[revTPSS] orthorhombic heptachromium tricarbide: spin moment per Cr atom = 0.00 μ_B
[r²SCAN-L] orthorhombic CsSmCdSe3 in Cmcm: ΔEf = -1.54 eV per atom
[r2SCAN meta-GGA] hexagonal Zr5Sn3 in P63/mcm: lattice parameter a = 8.524 angstrom; vs experiment: a = 8.46, c = 5.78 Å (D8_8 type, single crystal, X-ray diffraction)
[r²SCAN+rVV10] orthorhombic CaIrO3 (calcium iridate) in Cmcm: shear modulus of a randomly oriented polycrystal = 84.7 GPa, orientation-averaged Young's modulus = 221 GPa, Poisson's ratio of a randomly oriented polycrystal = 0.302, elastic tensor component C11 = 425 GPa, elastic tensor component C12 = 107 GPa, elastic tensor component C13 = 82.8 GPa
[r2SCAN meta-GGA] TaFe2 in P63/mmc: spin moment per Ta atom = 0.27 μ_B, spin moment per Fe atom = 2.55 μ_B
[optB86b-vdW] calcite-type manganese(II) carbonate: B0 = 106 GPa; vs experiment: bulk modulus = 107 GPa
[r2SCAN meta-GGA] SmPO4 in P21/c (remark: of the electrons alone, at long wavelengths): birefringence = 0.0667
[revPBE] antifluorite dimagnesium stannide: ΔEf = -0.18 eV per atom; vs experiment: formation enthalpy = -80.6 kJ/mol
[DD-RSH-CAM with spin-orbit coupling] rhombohedral bismuth iodide, geometry: r2SCAN-rVV10: computed energy band gap = 2.29 eV; vs experiment: band gap = 1.67 eV
[RPBE] trigonal tellurium in P3121 (remark: it relaxed far from the starting structure): V/N = 71.5 A^3/atom; vs experiment: volume = 33.77 Å³/atom (diffraction)
[an optimally tuned hybrid with spin-orbit coupling] tetragonal Tl6SI4 in P4/mnc, geometry: r2SCAN-rVV10: computed smallest direct band-gap energy Eg,dir = 2.19 eV; vs experiment: band gap = 2.04 eV (direct)
[r²SCAN+U] BaNiF4 in Cmc21: lattice parameter a = 4.171 angstrom, b-axis lattice constant = 14.468 angstrom, c = 5.801 angstrom; vs experiment: a = 4.14 Å (on the paper's own axes)
[PBE0] monoclinic ordered Ba0.6Sr0.4TiO3 in C2/m: V/N = 12.3 A^3/atom
[DFT (PBEsol)] rock-salt muriate of potash in Fm-3m: longitudinal velocity of sound = 3.96 km/s, speed of sound (shear) = 2.22 km/s, Debye temperature θD = 229 K; vs experiment: longitudinal speed of sound = 3.945 km/s (rock salt, 295 K, Hill average from single-crystal elastic constants, ultrasonic pulse), transverse speed of sound = 2.18 km/s (sylvite, isotropic polycrystalline average), Debye temperature = 230 K (sylvite)
[r²SCAN+D4] CdI2-type vanadium dichloride in P-3m1 (remark: in its own antiferromagnetic order): magnetic moment = 0.00 μB/atom
[r²SCAN+rVV10] Cr in Im-3m: B0 = 113 GPa; vs experiment: bulk modulus = 160.2 GPa
[vdW-DF2] rock-salt CaS in Fm-3m: V/N = 24.1 A^3/atom; vs experiment: volume = 23.03 Å³/atom (diffraction)
[revPBE+D3] calciotantite (CaTa4O11): ΔEf = -2.83 eV per atom
[revTPSS] cubic Sr(NO3)2 (strontium dinitrate) in Pa-3: shear modulus of a randomly oriented polycrystal = 12.4 GPa, orientation-averaged Young's modulus = 32.7 GPa, Poisson's ratio of a randomly oriented polycrystal = 0.320, elastic tensor component C11 = 40.7 GPa, elastic tensor component C12 = 25.1 GPa, elastic tensor component C13 = 25.1 GPa; vs experiment: shear modulus = 11.5 GPa (293 K, Hill average of single-crystal elastic constants), Young's modulus = 36 GPa (298 K, Hill average of single-crystal elastic constants), Poisson's ratio = 0.302 (298 K, Hill average of single-crystal elastic constants), C11 = 42.55 GPa (293 K, ultrasonic), C12 = 29.21 GPa (cubic, single crystal, 293 K)
[optB86b-vdW] KSb in P21/c: computed energy band gap = 0.72 eV; vs experiment: band gap = 0.9 eV
[revPBE] monoclinic Bi2CdS4 in C2/m: V/N = 27.4 A^3/atom
[OFR2] Fe3Al2Si4 in Cmcm: V/N = 12.2 A^3/atom; vs experiment: volume = 12.81 Å³/atom (293 K, diffraction)
[PBE0] chalcopyrite cadmium silicon diarsenide in I-42d: computed smallest direct band-gap energy Eg,dir = 2.04 eV; vs experiment: band gap = 1.6 eV (chalcopyrite, 298 K)
[MS2] CdCl2-type cobalt dichloride in R-3m: ΔEf = -0.92 eV per atom; vs experiment: formation enthalpy = -312.5 kJ/mol (hexagonal, 298 K)